| Formula | Space group | measured | Functional | Result |
|---|---|---|---|---|
| LiAlC | No. 62 | - | hybrid DFT (HSE06) | calculated smallest direct gap 1.66 eV |
| Li4ZnPF3 | No. 63 | - | DFT (r2SCAN) | enthalpy of formation -2.25 eV/atom |
| Ho2ZnTiO6 | No. 11 | - | DFT (r2SCAN) | static εr 36.5 |
| SrUO4 | No. 166 | - | hybrid DFT (HSE06) | calculated energy band gap 3.55 eV |
| Cd2As3I | No. 15 | - | hybrid DFT (HSE06) | net magnetic moment μ 0.00 Bohr magnetons per atom |
| Ho3InN | No. 221 | volume 21.59 Å³/atom (diffraction) | PBEsol, at 300 K with vibrations | mean atomic volume at T = 300 K from the PBEsol functional with lattice vibrations 21.23 Å^3/atom |
| Li2HgSe2 | No. 12 | - | r²SCAN, of the electrons alone | double refraction 0.739; refractive index n 2.405 |
| Pt3Bi2 | R-3m | - | linear response in PBEsol | electron-phonon coupling parameter λel-ph 0.36 |